Simulation summary

monoclinic ZrTa2Nb2 (No. 12) was studied in PET-OMAD-S (machine-learned potential) (remark: without LO-TO splitting), where its highest Γ-point phonon frequency equals 159 1/cm. Within DFT-PBEsol, rhombohedral Ca3LaY3O9 (No. 146) (remark: without LO-TO splitting) is found to have a highest Γ-point phonon frequency of 604 1/cm. Within DFT-r2SCAN, cubic ZrCu2Hg (No. 225) (remark: without LO-TO splitting) is found to have a highest Γ-point phonon frequency of 201 1/cm. Within rigid-ion Morse (force field), delafossite CuAlO2 (R-3m) (remark: without LO-TO splitting) is found to have a highest Γ-point phonon frequency of 944 1/cm. Measurements on CuAlO2 (R-3m) find a highest zone-centre phonon of 773 cm⁻¹ (delafossite 3R, powder, 300 K, Raman spectroscopy). Within DFT-r2SCAN, hexagonal LiICl2 (No. 194) (remark: without LO-TO splitting) is found to have a highest Γ-point phonon frequency of 298 1/cm. Within DFT-HSE06, monoclinic Sr2MgAlIn2 (No. 8) (remark: without LO-TO splitting) is found to have a highest Γ-point phonon frequency of 237 1/cm. cubic aluminum tantalate (AlTaO4) (No. 216) (in the GaTaO4 lattice) was studied in DFT-PBEsol (remark: without LO-TO splitting), where its highest Γ-point phonon frequency equals 972 1/cm. Within rVV10, orthorhombic CFC-12 (CCl2F2) (No. 43) (remark: without LO-TO splitting) is found to have a highest Γ-point phonon frequency of 1029 1/cm. Within rVV10, monoclinic Bi2SSeTe (No. 11) (remark: without LO-TO splitting) is found to have a highest Γ-point phonon frequency of 217 1/cm. Within MACE-MPA-0 (machine-learned potential), orthorhombic TaNbCN (No. 31) (remark: without LO-TO splitting) is found to have a highest Γ-point phonon frequency of 680 1/cm. Within DFT-PBEsol, MgCdSSe (P3m1) (at 8 GPa) (remark: without LO-TO splitting) is found to have a highest Γ-point phonon frequency of 394 1/cm. Within PET-MAD-S 1.6 (machine-learned potential), trigonal ordered Sn0.25Ge1.75C (No. 156) (remark: without LO-TO splitting) is found to have a highest Γ-point phonon frequency of 706 1/cm. Al4PAs2Sb (I-4) was studied in PET-OMAD-S (machine-learned potential) (remark: without LO-TO splitting), where its highest Γ-point phonon frequency equals 387 1/cm. rhombohedral Au2SnSb (No. 166) (+1.5% (11-20) biaxial strain, out-of-plane dimension fixed) was studied in DFT-HSE06 (remark: without LO-TO splitting), where its highest Γ-point phonon frequency equals 108 1/cm. orthorhombic Ni2PdS4 (No. 65) (at 12 GPa) was studied in DFT-r2SCAN (remark: without LO-TO splitting), where its highest Γ-point phonon frequency equals 342 1/cm. LaFe2Ga2 (I4/mmm) was studied in MACE-MPA-0 (machine-learned potential) (remark: without LO-TO splitting), where its highest Γ-point phonon frequency equals 196 1/cm. Within DFT-PBEsol, orthorhombic AgGe2SiP4 (No. 42) (remark: without LO-TO splitting) is found to have a highest Γ-point phonon frequency of 471 1/cm. orthorhombic Y2Cu2Ga (No. 65) was studied in DFT-HSE06 (remark: without LO-TO splitting), where its highest Γ-point phonon frequency equals 203 1/cm. rhombohedral ordered Cd0.4Hg0.4Zn0.2Se (No. 160) (-1.2% (10-10) biaxial strain) was studied in PET-OMat-S (machine-learned potential) (remark: without LO-TO splitting), where its highest Γ-point phonon frequency equals 208 1/cm. orthorhombic Cu3AsS4 (No. 31) (+1% (100) biaxial strain) was studied in MACE-MPA-0 (machine-learned potential) (remark: without LO-TO splitting), where its highest Γ-point phonon frequency equals 291 1/cm. Within DFT-PBEsol, MgLaZn (P-62m) (remark: without LO-TO splitting) is found to have a highest Γ-point phonon frequency of 259 1/cm. Within DFT-PBEsol, MgCd2BeSe4 (Pm) (remark: without LO-TO splitting) is found to have a highest Γ-point phonon frequency of 469 1/cm. cubic Ca6SnSe2S6 (No. 225) was studied in rev-vdW-DF2 (remark: without LO-TO splitting), where its highest Γ-point phonon frequency equals 296 1/cm. Within DFT-PBEsol, SnSi3 (C2/m) (remark: without LO-TO splitting) is found to have a highest Γ-point phonon frequency of 497 1/cm.